crystal & space group & case & theory & remark & result & observed \\
\hline
Mo$_{3}$S$_{5}$Te & P3m1 & - & r²SCAN+rVV10 & - & lowest optical phonon frequency at Γ (imaginary shown as negative) 19.73 cm-1 & - \\
BaCdAu$_{2}$Ga & I$\bar{4}$m2 & - & MS-PBEl & - & formation energy per atom -0.55 eV/atom & - \\
La4TeSe3S2 & Pm & - & HSE06+D3(BJ) & - & electron effective mass m* 0.61 m_0 & - \\
TiZn & P4/mmm & - & vdW-DF2 & - & density of states within about 0.4 eV of the Fermi energy 1.078 states/eV per atom; largest single-site spin moment (m$_{max}$) 0.000 μB & - \\
strontium selenate (SrSeO$_{4}$) & I4$_{1}$/a & -0.75% biaxial strain parallel to (001) & B1WC & - & computed E$_{g}$^dir 5.616 eV & - \\
Nb$_{5}$Hf & C2/m & -0.5% uniaxial deformation along [100] & PET-OMat-S (machine-learned potential) & - & average volume per atom 18.9 A^3/atom & - \\
c-boron nitride & - & under +3% shear between [110] and [001] & CHGNet 0.3.0+D3(BJ) (machine-learned potential) & - & elastic strain energy 4.179 meV per atom; σ$_{shear}$ 8.000 GPa & - \\
NaKAuP & Ama2 & - & MACE-MPA-0 (machine-learned potential) & - & average volume per atom 25.8 A^3/atom & - \\
Pt2HfGe2 & I4/mmm & - & mBEEF & - & density of states within about 0.2 eV of the Fermi energy 0.432 states/eV per atom & - \\
BaSrHf2O6 & Imm2 & - & PBEsol & - & electron effective mass m* 0.60 m_0 & - \\
cubic perovskite strontium ferrate(IV) & - & +4.5% uniaxial deformation along [001] & LDA+U & - & net magnetic moment μ 0.83 μB per atom & unstrained SrFeO3 (Pm-3m): saturation moment per atom 0.7 μB (in a saturating field, 4 K, pulsed-field magnetization along [111]) \\
Mg$_{2}$SeTe & R$\bar{3}$m & at a pressure of 1 GPa & r2SCAN & - & lowest optical phonon frequency at Γ (imaginary shown as negative) 82.74 cm-1 & - \\
Sc$_{3}$CoAl$_{3}$Sn$_{2}$ & P$\bar{6}$2m & - & PBEsol & - & average volume per atom 18.6 A^3/atom & - \\
platinum digermanide (PtGe$_{2}$) & Fm$\bar{3}$m & - & MACE-MPA-0 (machine-learned potential) & - & formation energy per atom -0.33 eV/atom & - \\
Sc$_{3}$HfZr$_{2}$Ni$_{6}$ & C2/m & +2% biaxial strain parallel to (001) & optB88-vdW & - & computed band gap E$_{g}$ 0.00 eV & - \\
Cs$_{2}$NaLiMn$_{2}$Te$_{4}$ & C222 & - & PBEsol & not the ground state; doubtful & electron effective mass m* 1.48 m_0 & - \\